{"compound": "Tb3Ni2Cd3", "space_group": "Amm2", "method": "r²SCAN", "ρ_calc [g/cm3]": 8.88, "decomposition energy ΔEd (compound minus competing phases) [meV per atom]": 33, "N(EF) [per eV per atom]": 0.68}
{"compound": "PaZrSb", "space_group": "I4/mmm", "method": "r2SCAN+rVV10", "cell volume per atom [Å^3/atom]": 24.9}
{"compound": "LuIrSi", "space_group": "Pnma", "method": "r²SCAN", "E_form [eV atom⁻¹]": -1.18}
{"compound": "Hf(HPO3)2", "space_group": "P-3", "method": "r2SCAN+rVV10", "self-trapped hole (STH) binding energy [eV]": 0.61, "depth of the in-gap state of the self-trapped hole [eV]": 1.88}
{"compound": "GeSi3O8", "space_group": "P3221", "method": "r²SCAN", "self-trapped hole (STH) binding energy [eV]": 0.75, "depth of the in-gap state of the self-trapped hole [eV]": 2.19}
{"compound": "SrLuPt2", "space_group": "Pm-3m", "method": "r²SCAN", "cell volume per atom [Å^3/atom]": 22.1}
{"compound": "RbMgF3", "space_group": "P63/mmc", "method": "r²SCAN", "magnetization M [μB/atom]": 0.00}
{"compound": "α-Cs3Sb2Cl9", "space_group": "P-3m1", "method": "HSE", "theoretical Eg [eV]": 2.90, "experiment": "optical gap 2.96 eV (powder, absorption edge)"}
{"compound": "zeolitic SiO2 (framework code ATS, P = 2 bar, T = 270 K)", "system": "Xe alone", "method": "VASP (PBE-D3)", "heat of adsorption (−ΔH_ads) [kJ/mol]": 26.6, "intracrystal diffusional barrier [RT]": 2.12}
{"compound": "ThRhP", "space_group": "I4_1md", "method": "r²SCAN", "magnetization M [μB/atom]": 0.00}
{"compound": "CaGaC3", "space_group": "P6/mmm", "method": "r²SCAN", "ρ_calc [g/cm3]": 3.48, "decomposition energy ΔEd (compound minus competing phases) [meV per atom]": -37, "atomization energy per atom [eV atom⁻¹]": 5.84, "N(EF) [per eV per atom]": 0.20}
{"compound": "CaAu2", "space_group": "I4/mmm", "system": "(112) surface", "method": "r2SCAN+rVV10", "E_vac − EF [eV]": 3.36}